PBE gives Hf on the Sb site (Hf_Sb) (site 1 of 2) in a sheet of Bi2Sb2S3Te3 (1 of 4 replaced) (remark: doubtful) a net spin magnetic moment per cell of 0.311 Bohr magnetons and a max. atomic spin moment ms of 0.023 Bohr magnetons. rev-vdW-DF2 predicts that a two-dimensional structure of monoclinic ordered Sn0.5Ge0.5Se (#11) (1L nanosheet) (remark: doubtful) has a cleavage energy Ecl of 0.45 J/m². PET-MAD-S 1.6+D3(BJ) (machine-learned potential) gives ZnCdCl3Br (P3m1) a volume of 23.7 Å^3/atom. HSE06 predicts that the (010) surface of Al5InP6 (Cm) (17.6 Å film) has a computed electronic band gap of 1.82 eV. LDA gives a two-dimensional structure of tetradymite-type Sb2SeTe2 (1L nanosheet) a cleavage energy Ecl of 0.30 J/m². rVV10 predicts that a sheet of MnSb2F12 (P-1) (1 layer) has an EA of 6.63 eV. r2SCAN gives a neutral Ti-on-Co antisite defect (Ti_Co) (site 1 of 3) in tetragonal MgTiCo6C2 (#123) (40-atom simulation cell, with respect to the elemental phases) (remark: doubtful: it includes the strain energy of another functional's geometry) an E_form of 0.86 eV. PBEsol+D3(BJ) gives Ba2S3 (I41md) a volume of 26.7 Å^3/atom. LDA predicts that the (001) facet of α-ZrSi (#62) (5.3 Å thick film) has a work function φ of 4.16 eV. r2SCAN predicts that a neutral O vacancy (V_O) (next to 3 Al and 1 Zn) in rhombohedral ZnCdGaAl3O8 (#160) (28-atom simulation cell, with respect to the elemental phases) (remark: doubtful: it includes the strain energy of another functional's geometry) has an E_form of 6.44 eV. PET-MAD-S 1.6+D3(BJ) (machine-learned potential) gives In2AlGaP2As2 (Fmm2) a bulk modulus of 68 GPa. PBEsol predicts that the (110) surface of chalcopyrite AgGaS2 (I-42d) (4.0 Å film) has a surface formation energy of 0.38 J/m². When MoO3 (orthorhombic alpha-MoO3, Pnma) is measured, the smallest direct gap is 3.2 eV (nanostructure, diffuse reflectance spectroscopy). LDA predicts that ε-MoO3 has a computed Eg (direct) of 2.216 eV. PBE+D3(BJ) predicts that a sheet of CaMg2I6 (C2/m) (1 layer) has a computed electronic band gap of 3.65 eV. PBE gives a neutral Ir vacancy in hcp Ir (P63/mmc) (36-atom cell) a mean outward NN displacement Δr around the defect of -0.043 Å and a largest host-atom relaxation distance of 0.054 Å. Measurements on RbCl (Fm-3m) find a volume of 35.63 Å³/atom (diffraction). PBE predicts that B1 RbCl has a volume of 37.6 Å^3/atom. HSE06@PBE predicts that the (110) facet of orthorhombic Li2SiO3 (#36) (4.7 Å thick film) has a computed electronic band gap of 5.44 eV. PBEsol predicts that the (110) facet of half-Heusler ZrCoBi (4.4 Å thick film) has an EA of 3.80 eV. PBE predicts that monoclinic Ni5Ag2 (#12) has a volume of 12.9 Å^3/atom. r2SCAN predicts that a sheet of Cr2I5Cl (remark: doubtful) has an EA of 4.82 eV. PBEsol predicts that the (11-20) facet of hexagonal BaLu2Zr (#187) (6.9 Å thick film) has a density of electronic states g(E) within roughly 0.2 eV on either side of the Fermi level of 1.437 states/eV per atom. PBEsol predicts that a neutral Fe vacancy (V_Fe) in monoclinic KFeSe2 (#5) (32-atom simulation cell, with respect to the elemental phases) has an E_form of 2.15 eV. LDA predicts that a two-dimensional structure of monoclinic ordered W0.5Mo0.5Te2 (#12) (1L nanosheet) has an EA of 3.95 eV. r2SCAN gives a (110)-oriented film of InP (with a thickness of about 8 Å) a VBM depth below vacuum of 5.46 eV.